In experiments on PtGe (Pnma), a = 5.732, b = 3.701, c = 6.088 Å (diffraction, on the paper's own axes). r2SCAN+rVV10 gives MnP-type PtGe (Pnma) a lattice constant a of 5.748 Å, a lattice constant b of 3.700 Å and a lattice constant c of 6.101 Å.

Experiment gives VCl2 (P-3m1) a = 3.601, c = 5.835 Å (CdI2 type). revPBE+D3 gives 1T-VCl2 a lattice constant a of 3.456 Å and a lattice constant c of 5.729 Å.

As measured, Pb2(VO)3(SeO3)5 (Pnma) has a = 17.013, b = 10.71, c = 9.059 Å (293 K, diffraction, on the paper's own axes). r2SCAN+U predicts that Pb2(VO)3(SeO3)5 (Pnma) has a lattice constant a of 17.003 Å, a lattice constant b of 10.741 Å and a lattice constant c of 9.064 Å.

As measured, TaPd3 (I4/mmm) has a = 3.88, c = 7.978 Å (diffraction). PBE+D3 predicts that TiAl3-type TaPd3 has a lattice constant a of 3.883 Å and a lattice constant c of 7.976 Å.